- HfN in P63/mmc: r2SCAN meta-GGA mass per unit volume 13.76 g/cm^3, formation energy ΔE_cp relative to the most competing phases 52 meV per atom, cohesive energy E_c 7.44 eV/atom, total density of states (TDOS) at E_F 0.22 per eV per atom; vs experimental value: HfN (Fm-3m): density 13.7 g/cm³; HfN (NaCl type, Fm-3m): cohesive energy 7.99 eV per atom
- LaCu2InO5 in P21/m: r2SCAN meta-GGA maximum local moment m_max 0.61 μB, magnetic polarization J 0.00 T, energy gain of the FM state over the most stable alternative spin configuration -21 meV per magnetic atom
- Mg4Fe9Cu2Cd3Al10 in Pmmm: r2SCAN+rVV10 K_0 94 GPa
- MgSnSb2 in Pna21: r2SCAN+rVV10 calculated band gap 0.80 eV
- Au6AlP3 in P-1: r2SCAN+rVV10 E_f -0.13 eV/atom
- Co2PtGe in I-4m2: r2SCAN meta-GGA G 53 GPa, Young's modulus 145 GPa
- Hf2Si (010) in Fddd: r2SCAN meta-GGA WF 3.57 eV
- FeSc2AlO6 in P31m: r2SCAN+U G 94 GPa, Young's modulus 242 GPa
- NiIr2O5 in C2/m: r2SCAN+U atomic volume 10.4 A^3/atom
- CsSbO2 in C2/c: HSE06 hybrid DFT calculated band gap 3.42 eV
- Ti3Fe2Rh3Sn3 in Imm2: r2SCAN meta-GGA atomic volume 16.2 A^3/atom
- double perovskite Ba2CaIrO6: r2SCAN+rVV10 atomic volume 14.5 A^3/atom; vs experimental value: volume 14.63 Å³/atom (298 K, diffraction)
- MgNiFeSnSe4 in P63mc: HSE06+D3 calculated band gap 0.23 eV
- ZrTcO4 in I41md: r2SCAN meta-GGA maximum local moment m_max 1.64 μB, magnetic polarization J 0.00 T, energy gain of the FM state over the most stable alternative spin configuration -97 meV per magnetic atom
- Y2MoO5(O2) in P2/c: r2SCAN+rVV10 mass per unit volume 5.10 g/cm^3, formation energy ΔE_cp relative to the most competing phases 102 meV per atom, cohesive energy E_c 6.30 eV/atom
- ZnBeWMoN4 in Pm: HSE06 hybrid DFT calculated band gap 1.02 eV
- Ta2MoO6 in P-31m: r2SCAN+U atomic volume 11.9 A^3/atom
- Ba4Mn3O10 in Cmce: HSE06 hybrid DFT average altermagnetic spin splitting (HSE06) 0.009 eV
- HfMnZn2 in R3m: r2SCAN meta-GGA E_f -0.22 eV/atom
- Fe2Ni2Ir in C2: r2SCAN meta-GGA E_f -0.12 eV/atom
- Zn3SnO5 in Pbcm: r2SCAN+rVV10 E_f -1.62 eV/atom
- Mn8Rh7Cu in Pm-3m: r2SCAN+rVV10 mass per unit volume 9.28 g/cm^3, formation energy ΔE_cp relative to the most competing phases -11 meV per atom, cohesive energy E_c 4.93 eV/atom, total density of states (TDOS) at E_F 0.48 per eV per atom
- CaLa2IrO6 in P-1: r2SCAN meta-GGA atomic volume 13.8 A^3/atom
- LaAgMgSe3 in Pnma: r2SCAN+rVV10 atomic volume 23.2 A^3/atom
- Cu2NiWS5 in P1: r2SCAN+rVV10 total magnetic moment per atom 0.00 μB per atom
- ScMg3TiSb4 in R3m: r2SCAN+rVV10 atomic volume 24.9 A^3/atom
- Li2Mn2GeTe5 in Cmc21: r2SCAN meta-GGA calculated band gap 0.69 eV
- LiMn2O4 in P4332, double counting: following, bands: pbesol, kelvin: 600: PBEsol+DMFT at 600 K, paramagnetic PM-phase electronic gap within DMFT 2.4 eV, maximum single-axis long-lived local moment of the paramagnetic phase from DMFT 4.80 μB, largest equal-time local moment ⟨m_z²⟩^(1/2) from dynamical mean-field theory (DMFT) 4.79 μB; vs experimental value: LiMn2O4 (Fd-3m): band gap 1.2 eV
- BaWC2 in P21/c: r2SCAN+rVV10 E_f -0.10 eV/atom
- YIF8 in P-1: r2SCAN+rVV10 mass per unit volume 4.35 g/cm^3, formation energy ΔE_cp relative to the most competing phases 29 meV per atom, cohesive energy E_c 4.11 eV/atom
- Ca3Mg2As2S2 in C2/m: r2SCAN meta-GGA mass per unit volume 2.97 g/cm^3, formation energy ΔE_cp relative to the most competing phases 114 meV per atom, cohesive energy E_c 3.98 eV/atom
- LiSc2Cr3O6(CO3)2 in P-1: r2SCAN meta-GGA atomic volume 10.4 A^3/atom